* ZrTi3Si2Ge2 in No. 6: LAK (remark: doubtful: it includes the strain energy of another functional's geometry) energy of formation -0.64 eV per atom
* MgCdGa2Al2O8 in Imm2, +1% uniaxial strain along [100]: MS2 theoretical smallest direct gap 3.015 eV
* rhombohedral Sb in R-3m, +0.75% biaxial strain in the (0001) plane: WC (remark: doubtful) density of states within about 0.2 eV of the Fermi level 0.072 states/eV per atom
* Al2AsBi in P3m1, on the lattice of Al2AsSb: LDA shear modulus (Hill average) 26.35 GPa, Young's modulus (Hill average) 69.87 GPa, elastic constant C11 104.0 GPa, elastic constant C12 54.62 GPa, elastic constant C13 38.82 GPa, elastic constant C33 129.8 GPa
* PdTiMoSe6, two-dimensional crystal, strained -2.4% along both in-plane axes: GGA-PBE (remark: doubtful) work function 5.04 eV
* cubic barium zirconate: TPSS volume 15.0 Å³ per atom [measured: volume 14.73 Å³/atom (diffraction)]
* lithium gallium telluride (LiGaTe2), two-dimensional crystal, at the lattice parameters of InGaTe2: PBE+SOC density of states within about 0.2 eV of the Fermi level 0.911 states/eV per atom
* WMo3N4 in C2/m, -1.2% biaxial strain in the (100) plane: PET-MAD-S 1.6 (machine-learned potential) volume 9.8 Å³ per atom